First-principles data

trigonal Ag2PbSe2 (No. 164) was studied in G₀W₀@r²SCAN, where its theoretical E_g (G0W0) equals 0.89 eV.

monoclinic bismuth sulphate (Bi2(SO4)3) (No. 15) was studied in G₀W₀@r²SCAN, where its theoretical E_g (G0W0) equals 7.09 eV.

TlDyS2 (R-3m) was studied in G₀W₀@r²SCAN (remark: 4f levels left out), where its theoretical E_g (G0W0) equals 2.56 eV.

Within G₀W₀@r²SCAN, rhombohedral Ca3Se4Sn (No. 166) is found to have a theoretical E_g (G0W0) of 2.49 eV.

Within G₀W₀@r²SCAN, rhombohedral Bi2SnTe4 (No. 166) is found to have a theoretical E_g (G0W0) of 0.83 eV.

Within G₀W₀@r²SCAN, ZrSi2O6 (C2/c) is found to have a theoretical E_g (G0W0) of 8.29 eV.

orthorhombic BiCdCsTe3 (No. 63) (atoms: as cut) was studied in G₀W₀@r²SCAN, where its theoretical E_g (G0W0) equals 1.52 eV.

orthorhombic HgC3N2H6Cl2 (No. 70) was studied in G₀W₀@r²SCAN, where its theoretical E_g (G0W0) equals 4.72 eV.

tetragonal AgGa3P2Te2 (No. 115) was studied in G₀W₀@r²SCAN, where its theoretical E_g (G0W0) equals 1.16 eV.

rocksalt aluminium nitride was studied in G₀W₀@r²SCAN, where its theoretical E_g (G0W0) equals 6.89 eV. As measured, AlN (wurtzite, P63mc) has a band gap of 6.23 eV (direct).

Within G₀W₀@r²SCAN, monoclinic ClMgO2Sb (No. 11) is found to have a theoretical E_g (G0W0) of 5.17 eV.

Within G₀W₀@r²SCAN, orthorhombic Ge2KN3 (No. 36) is found to have a theoretical E_g (G0W0) of 3.67 eV.

Within G₀W₀@r²SCAN, BaSm2S4 (Pnma) (remark: 4f levels left out) is found to have a theoretical E_g (G0W0) of 3.15 eV.

Within G₀W₀@r²SCAN, orthorhombic BiCsHgTe3 (No. 63) is found to have a theoretical E_g (G0W0) of 1.22 eV.

Within G₀W₀@r²SCAN, monoclinic Au3P7Sn (No. 11) is found to have a theoretical E_g (G0W0) of 0.34 eV.

Within G₀W₀@r²SCAN, rhombohedral ErTe2Tl (No. 166) (atoms: as cut) (remark: 4f levels left out) is found to have a theoretical E_g (G0W0) of 1.45 eV.

Ca2ZnSi2O7 (P-421m) was studied in G₀W₀@r²SCAN, where its theoretical E_g (G0W0) equals 7.25 eV.

tetragonal strontium molybdate(VI) was studied in G₀W₀@r²SCAN, where its theoretical E_g (G0W0) equals 6.11 eV.

orthorhombic AlP3Si (No. 62) was studied in G₀W₀@r²SCAN, where its theoretical E_g (G0W0) equals 0.97 eV.

cubic magnesia (MgO) (No. 221) was studied in G₀W₀@r²SCAN, where its theoretical E_g (G0W0) equals 5.59 eV. As measured, MgO (Fm-3m) has a band gap of 8.0 eV (probably optical gap).

Within G₀W₀@r²SCAN, rhombohedral Bi2MgTe4 (No. 166) is found to have a theoretical E_g (G0W0) of 1.12 eV.

rhombohedral BiO3Tl (No. 161) was studied in G₀W₀@r²SCAN, where its theoretical E_g (G0W0) equals 2.50 eV.

trigonal barium metaantimonate (BaSb2O6) (No. 162) was studied in G₀W₀@r²SCAN, where its theoretical E_g (G0W0) equals 5.65 eV.

orthorhombic Bi2S2Se (No. 62) was studied in G₀W₀@r²SCAN, where its theoretical E_g (G0W0) equals 1.82 eV.

orthorhombic O3SmTm (No. 62) was studied in G₀W₀@r²SCAN (remark: 4f levels left out), where its theoretical E_g (G0W0) equals 7.07 eV.

tetragonal BaCdFP (No. 129) was studied in G₀W₀@r²SCAN, where its theoretical E_g (G0W0) equals 2.12 eV.

Zn4SeS3 (R3m) was studied in G₀W₀@r²SCAN, where its theoretical E_g (G0W0) equals 3.15 eV.

tetragonal BeGeP2 (No. 122) was studied in G₀W₀@r²SCAN, where its theoretical E_g (G0W0) equals 1.80 eV.

rock-salt NaF (Fm-3m) was studied in G₀W₀@r²SCAN, where its theoretical E_g (G0W0) equals 11.92 eV. In the lab, it shows a band gap of 11.5 eV.

Within G₀W₀@r²SCAN, tetragonal Ag2AsKSe4 (No. 121) (atoms: as cut) is found to have a theoretical E_g (G0W0) of 0.84 eV.

GaTiTaO6 (P42nm) was studied in G₀W₀@r²SCAN, where its theoretical E_g (G0W0) equals 3.75 eV.

orthorhombic lanthanum indium oxide (No. 62) was studied in G₀W₀@r²SCAN, where its theoretical E_g (G0W0) equals 4.77 eV.